DFT results

[PBEsol] tetragonal Co2KSe2 (I4/mmm): bulk elastic modulus = 49 GPa
[HSE06] monoclinic Y2CaSe2S2 (P2/m): calculated Eg^dir = 2.39 eV
[r2SCAN] CaAl2O4 (P21/m): ε(0) = 9.8
[r2SCAN] orthorhombic In2PdBa3(101) surface (Pnma): workfunction = 2.28 eV
[r2SCAN] chalcopyrite silver aluminium selenide: bulk elastic modulus = 59 GPa
[r2SCAN] orthorhombic CoZr3 (Cmcm): density = 6.93 g/cm3, E_hull (compound itself excluded from the hull) = 24 meV/atom, E_coh = 5.58 eV/atom, density of states at the Fermi level = 0.99 per eV per atom; vs observed: density 7.07 g/cm³ (PuBr3 (BRe3) type)
[r2SCAN] cubic AlV6Ge (Pm-3): calculated energy gap = 0.00 eV
[r2SCAN] orthorhombic VAlCa2O5(211) surface (Ima2): E_surf = 1.53 J m⁻²
[HSE06] monoclinic Co2Nd5O12 (C2/m): enthalpy of formation = -2.57 eV/atom
[r2SCAN] trigonal TiLi2N2 (P-3m1): magnetic moment per atom = 0.00 μB/atom
[r2SCAN] rhombohedral NaSbSe2 (R-3m): average volume per atom = 25.8 Å3/atom
[r2SCAN0] tetragonal LiSiBO4 (I-4): calculated energy gap = 9.91 eV
[HSE06+D3] chalcopyrite silver gallium telluride: average volume per atom = 29.2 Å3/atom; vs observed: volume 29.51 Å³/atom (diffraction)
[PBEsol+DMFT at 600 K, paramagnetic] Li3Ni5O10 (P1), double counting: following, kelvin: 600: energy gap from paramagnetic DMFT = 0.5 eV, largest dynamically screened local magnetic moment along a single axis in the paramagnetic phase (DMFT) = 1.80 μB, maximum DMFT instantaneous local moment √⟨m_z²⟩ = 1.86 μB
[HSE06] triclinic Nb14Ba13O42 (P-1): enthalpy of formation = -2.91 eV/atom
[r2SCAN] full-Heusler PbMnRh2: calculated energy gap = 0.00 eV